| compound | symmetry | method | calculated band gap [eV] | measured |
|---|---|---|---|---|
| monoclinic Ca2TiReO6 | No. 14 | r2SCAN | 0.39 | - |
| monoclinic CoTc2O8 | No. 15 | HSE06 | 2.96 | - |
| AgAu2I3 | P-421m | HSE06 | 2.17 | - |
| tetragonal Na2LiRu2P2 | No. 139 | r2SCAN | 0.00 | - |
| tetragonal MgZnGeSe4 | No. 82 | r2SCAN+rVV10 | 2.26 | - |
| V3SeI7 | P3m1 | r2SCAN+rVV10 | 0.14 | - |
| orthorhombic RbGeI3 | No. 19 | HSE06 | 2.80 | - |
| hexagonal SbTeI | No. 186 | G0W0 with spin-orbit coupling | 0.86 | SbTeI (phase not stated): optical gap = 1.25 eV (along c, E parallel to c) |
| Na2TiO3 | Cmc21 | r2SCANh | 5.61 | - |
| tetragonal Rb2CaH4 | No. 139 | r2SCAN | 3.77 | - |
| orthorhombic Ba2CdBi2 | No. 72 | PBE | 0.10 | - |
| trigonal Ba2CoRuO6 | No. 164 | r2SCAN+U | 1.23 | - |
| tetragonal Sc2MgCo2 | No. 127 | PBE | 0.00 | - |
| hexagonal RbTlS | No. 194 | HSEsol | 2.14 | - |
| tetragonal TlRa2Br5 | No. 140 | HSE06 | 4.37 | - |
| monoclinic LiTcO4 | No. 13 | DD-r2SCANH with spin-orbit coupling | 3.69 | - |
| cryolite-type Na3NiF6 | - | r2SCAN+U | 1.27 | - |
| tetragonal Ca2CuO2Cl2 | No. 139 | r2SCAN+rVV10 | 0.72 | band gap = 2.0 eV (single crystal, 77 K, scanning tunnelling spectroscopy) |
| orthorhombic Rb2InPaO5 | No. 46 | r2SCAN | 2.76 | - |
| monoclinic Mg3MnTe4 | No. 6 | r2SCAN+rVV10 | 2.52 | - |
| triclinic LiNiMn2F7 | No. 2 | r2SCAN+U | 3.54 | - |
| cubic TlTaKrCl6 | No. 216 | evGW0 | 5.26 | - |
| monoclinic VMoCl4 | No. 13 | r2SCAN+U+rVV10 | 2.85 | - |
| triclinic VO(PO4) | No. 2 | HSE06 | 3.56 | - |